With LDA (VWN), we obtain for VMo3N4 (space group P-3m1) an electronic DOS in a window of about ±0.2 eV centered on the Fermi energy of 0.433 states/eV per atom.
Calculations on intermetallic InAl5 (space group #47) (in the AgAl5 lattice) with PBEsol yield an electronic DOS in a window of about ±0.2 eV centered on the Fermi energy of 0.382 states/eV per atom.
With AM05, we obtain for Ag4RhNi (space group I422) an electronic DOS in a window of about ±0.2 eV centered on the Fermi energy of 0.713 states/eV per atom, a spin polarization around the Fermi energy of -19.83 % and a largest local spin magnetic moment μ_spin of 0.502 μB.
Calculations on tantalum silicide (Ta3Si) (space group #139) (in the Zr3Si lattice) with WC yield an electronic DOS in a window of about ±0.2 eV centered on the Fermi energy of 1.379 states/eV per atom and a ⟨vF⟩ of 2.219 10⁵ m/s.
Calculations on D022 MoNi3 (space group #139) with PBEsol yield an electronic DOS in a window of about ±0.2 eV centered on the Fermi energy of 0.754 states/eV per atom, a ⟨vF⟩ of 3.109 10⁵ m/s, a Voigt–Reuss–Hill shear modulus of 108.3 GPa, a VRH-averaged elastic modulus E of 285.3 GPa, a C11 of 352.4 GPa and a C12 of 227.1 GPa.
Calculations on intermetallic Nb3Ru4Cu (space group #139) (under biaxial strain of -3.6% in the (001) plane) with PBEsol (remark: doubtful) yield an electronic DOS in a window of about ±0.2 eV centered on the Fermi energy of 0.421 states/eV per atom.
Calculations on VN2S6 (space group R3) (+2.25% biaxial strain in the (0001) plane) with vdW-DF-cx yield an electronic DOS in a window of about ±0.2 eV centered on the Fermi energy of 0.387 states/eV per atom.
With WC, we obtain for Mo (space group Im-3m) (+1.6% biaxial strain in the (110) plane) an electronic DOS in a window of about ±0.2 eV centered on the Fermi energy of 0.644 states/eV per atom, a ⟨vF⟩ of 7.621 10⁵ m/s, a direction-averaged Drude plasma frequency of 8.450 eV and an orientationally averaged ρλ figure of merit of 6.146 10⁻¹⁶ Ω m². When Mo (Im-3m) is measured, the product of resistivity and mean free path is 6.2 10⁻¹⁶ Ω m² (film, 295 K, by Fuchs' model, Fuchs-Sondheimer fit of resistivity against thickness). When unstrained Mo (Im-3m) is measured, the plasma energy is 7.2 eV (295 K, Drude fit).